Calculated properties

## SrH2O (space group P21/m, No. 11)
r2SCAN results
volume: 14.1 Å³/atom

## MnNiSi2 (manganese nickel silicide) (space group P21, No. 4)
r²SCAN+DMFT at 600 K with a fixed double counting results
magnetic-ion PDOS normalized to the total DOS at the poorer DMFT gap edge (0 when the gap is absent or determined by a wide band): 0.00 %

## FeCo5Ga2 intermetallic (space group I4/mmm, No. 139)
r2SCAN results
E_f: -0.13 eV atom⁻¹

## K3TeCl (space group Pnma, No. 62)
r²SCAN+rVV10 results
net magnetic moment μ: 0.00 μB/atom

## Pd6Tl2B (palladium thallium boride) (space group P4/mmm, No. 123)
derived from r²SCAN and from the RPA on formation and cohesion (on r²SCAN's orbitals) results
−ΔH_f/V from the RPA: 2.81 kJ/cm³

## HfVF6 (hafnium vanadium fluoride) (space group Fm-3m, No. 225)
r²SCAN+U results
E_f: -3.68 eV atom⁻¹

## half-Heusler PtMgSb
r2SCAN results
modulus of rigidity: 40 GPa
Young's modulus: 106 GPa

## Zr4Co4Si7 (zirconium cobalt silicide) (space group I4/mmm, No. 139), (501) surface, no spin
r2SCAN results
work function: 4.21 eV

## corundum-type Mg4Ta2O9 (space group P-3c1)
the RPA on formation and cohesion (on r²SCAN's orbitals) results
RPA cohesive energy: 6.02 eV atom⁻¹
formation energy in the random phase approximation: -3.11 eV atom⁻¹

## GaSiO3 (space group P1), no spin
r2SCAN results
calculated E_g^dir: 3.99 eV

## LaAg2Si2 (lanthanum silver silicide) (space group I4/mmm, No. 139)
r2SCAN results
volume: 19.8 Å³/atom
expt.: volume = 19.63 Å³/atom (diffraction)

## ordered Na0.8Li0.2H (space group Immm, No. 71)
the RPA on a reaction (on r²SCAN's orbitals, with some energies from r²SCAN) results
remark: from its rivals
average H2 desorption energy for complete release (RPA): 1.41 eV per molecule

## barium manganese fluoride (space group Cmc21, No. 36)
r²SCAN+U results
volumetric mass density: 4.66 g/cc
energy above the convex hull of competing phases: -5 meV/atom
expt.: density = 4.634 g/cm³ (orthorhombic, single crystal, 298 K, X-ray lattice constants)

## ScRh2Si2 (scandium rhodium silicide) (space group I4/mmm, No. 139)
r2SCAN results
E_f: -1.09 eV atom⁻¹

## K2S3O6 (space group Pnma), (100) surface
r2SCAN results
surface energy σ: 0.22 J/m^2

## Mn5B6 (manganese boride) (space group Cmmm, No. 65)
r2SCAN results
modulus of rigidity: 190 GPa
Young's modulus: 451 GPa

## CrFeTeO6 (space group P42nm, No. 102)
r²SCAN+U results
spin-spiral stabilization energy relative to the most stable collinear configuration: 0.0 meV per magnetic atom
spin-spiral rotation angle per unit length: 0 ° per nm
spin-spiral turn angle between the closest neighbors that turn, measured from collinear alignment: 0.00 deg
relative reduction in the energy cost of a spin twist due to competing magnetic couplings: 15 %

## Rb7NbAs4 (rubidium niobium arsenide) (space group Pmn21, No. 31)
r²SCAN+rVV10 results
calculated E_g^dir: 1.36 eV
expt.: band gap = 1.8 eV

## scandium borate (space group Cmcm, No. 63)
HSE06 results
calculated E_g^dir: 6.10 eV

## AgZn2InSe4 (silver zinc indium selenide) (space group I-42m, No. 121)
AFQMC on cohesion (against r²SCAN+rVV10) results
AFQMC correction to E_coh: -0.13 eV atom⁻¹

## TaFeAs (space group Pnma)
r2SCAN results
volumetric mass density: 12.39 g/cc
energy above the convex hull of competing phases: 160 meV/atom
electronic density of states at the Fermi level N(E_F): 0.54 per eV per atom

## cesium hexachlorocerate(IV) (space group Fm-3m, No. 225)
r2SCAN results
bulk modulus B_0: 11 GPa

## CrCl2F (space group C2/m)
r²SCAN+rVV10 results
bulk modulus B_0: 24 GPa

## Sr2CuH2Se4O12 (space group P-1, No. 2)
r²SCAN+rVV10 results
net magnetic moment μ: 0.00 μB/atom

## VMgP4O12 (space group C2/c, No. 15)
HSE06 results
volume: 12.2 Å³/atom

## BaZrN2 (barium zirconium nitride) (space group P4/nmm, No. 129), (001) surface
r2SCAN results
ionization potential (IP): 2.20 eV

## gold(331)
r2SCAN results
work function: 4.98 eV
expt.: Au (Fm-3m): work function = 5.32 eV

## MgNi3H6 (space group R3)
r2SCAN results
volume: 6.8 Å³/atom

## Ni4O(PO4)2 (space group P21/c)
r²SCAN+U results
E_f: -1.86 eV atom⁻¹

## Ni12Pt3Al intermetallic (space group P4/mmm, No. 123)
r2SCAN results
bulk modulus B_0: 214 GPa

## InSbTe3 (space group R3m), (0001) surface
r²SCAN+rVV10 results
surface energy σ: 0.17 J/m^2

## Ag2Al5 intermetallic (space group R-3m, No. 166), (10-14) surface
r2SCAN results
work function: 4.21 eV